## B19 PtV, uniaxial [001] strain of +4.5%
r2SCAN results
V/N: 14.3 Å^3/atom
lab value: unstrained PtV (P4/mmm): volume = 14.08 Å³/atom (diffraction)

## AlAs₄Ga₃InP [Cm]
PBEsol0 results
V/N: 22.8 Å^3/atom

## BeSeTeZn [Cc]
PBEsol+D3 results
remark: doubtful
effective mass of electrons: 0.15 m₀

## Co₂IrNb [P4/mmm], (110) biaxial strain, ε = +1.6%
HSEsol results
V/N: 12.7 Å^3/atom